Computed values

Hf3TaSn2 (space group P-3m1) by PET-OMAD-S (machine-learned potential) → average volume per atom 20 A^3/atom
Hf2Zr2S7Se (space group P3m1), -1% [0001] uniaxial strain by r²SCAN+D3(BJ) → average volume per atom 23 A^3/atom
Ni2AgAl3 (space group P3m1) by AM05 → average volume per atom 14 A^3/atom
Cr5W4 (space group P-3m1) by PET-OMat-S (machine-learned potential) → wavenumber of the lowest-lying optical phonon at the Brillouin zone centre (negative if imaginary) 115.6 cm⁻¹
USiS (space group P4/nmm), biaxially strained by +0.8% in the (001) plane by DFT-PBEsol → calculated VBM–CBM gap 0.0 eV
tantalum diphosphide (space group P6/mmm) by LDA+SOC → DOS near E_F (about ±0.2 eV) 0.661 states/eV per atom, average electron speed at the Fermi level 6.528 10⁵ m/s
Sn2S3Se (space group P-1), -2.4% biaxial strain in the (001) plane by HSE06+D3(BJ) → calculated VBM–CBM gap 1.3 eV
B4N3P (space group Amm2) by r²SCAN0 → calculated VBM–CBM gap 2.2 eV
Zn7HgSe7Te (space group P3m1), +2% uniaxial strain along [0001], other dimensions held by PBE0 → calculated minimum direct energy gap 1.609 eV
ZnTaNi2 (space group P4/mmm) by DFT-r2SCAN → average volume per atom 13 A^3/atom
Sr2Zn3Al5 (space group P-4m2), biaxially strained by +3% in the (110) plane by PET-OMAD-S (machine-learned potential) → strain energy 11.76 meV/atom, mean in-plane stress (negative in compression) 2.920 GPa
TiVNiSi3 (space group Amm2) by BEEF-vdW → DOS near E_F (about ±0.2 eV) 0.636 states/eV per atom
BeFe2Si (space group P4/mmm) by WC → DOS near E_F (about ±0.2 eV) 0.917 states/eV per atom, average electron speed at the Fermi level 3.214 10⁵ m/s, spin polarization near the Fermi level -44.80 %, largest atomic spin magnetic moment 0.551 μ_B
W5Co (space group Cmmm), -2.25% [100] uniaxial strain by EAM (force field) → average volume per atom 15 A^3/atom
Lu3ScGe4 (space group Cm), +2% biaxial strain in the (010) plane by DFT-r2SCAN → DOS near E_F (about ±0.2 eV) 0.411 states/eV per atom, mean in-plane stress (negative in compression) 3.734 GPa
C6H6O4 (space group P21) by r²SCAN+D3(BJ)-ATM → average volume per atom 9 A^3/atom [measured: volume 9.73 Å³/atom (173 K, diffraction)]